DFT results

high-temperature clinoenstatite (MgSiO3) in C2/c, Au-on-Mg substitution (site 2 of 2), substitution level 1/8 / PBEsol / total spin magnetic moment of the cell: 1 μB / largest single-site spin moment (m_max): 0.538 μB
MoAs2 in C2/m, (100) slab, film thickness 7.9 Å / LDA / workfunction: 4.77 eV
Ca2Si2As3Br3 in Cm, (010) surface, 8.2 Å film / LDA / E_vac − E_CBM: 4.39 eV
phenacite-type Ge3N4, neutral N vacancy (site 2 of 2), supercell of 28 atoms, under nitrogen-rich conditions / PBEsol / defect formation energy: 2.93 eV
MnP-type WP in Pnma, (001) surface, 12.5 Å film / r²SCAN+rVV10 / workfunction: 4.96 eV
face-centered cubic Ti, (001) slab, film thickness 18.3 Å / r2SCAN / surface energy γ: 1.78 J/m² [measured: Ti (P63/mmc): mean surface energy = 1.7 J/m²]
FeB-type TiSi in Pnma, (100) slab, film thickness 16.1 Å / rVV10 / workfunction: 3.22 eV
Al2TeSe in R3m, sheet, 1 layer / LDA+SOC / calculated band gap: 1.16 eV
InAlSe3 in R3c, (11-20) slab, film thickness 13.3 Å / HSE06@PBE / calculated smallest direct gap: 1.651 eV
PtCdAl4 in R-3m, (11-20) slab, film thickness 8.5 Å / PBEsol / workfunction: 4.25 eV
ordered In0.25Ga0.25Al0.5N in Pm, neutral Cu interstitial, supercell size: 32 atoms, reference: pure elements / PBEsol / defect formation energy: 4.58 eV
NaAuTe in P63/mmc, (11-20) surface, 9.4 Å film / MS2 / IP: 5.36 eV
C15 HfFe2 in Fd-3m / PBE / unit-cell edge length a: 6.994 Å [measured: a = 7.02 Å]
WGeSi in Cmmm, (100) slab, film thickness 4.7 Å / r2SCAN (remark: doubtful: it includes the strain energy of another functional's geometry) / surface energy γ: 2.00 J/m²
ordered Zn0.75Cd0.25S0.5Se0.5 in Fmm2 / PET-OMat-S (machine-learned potential) / bulk elastic modulus: 58 GPa
Hg4TeSO8 in P2 / r2SCAN / calculated band gap: 1.51 eV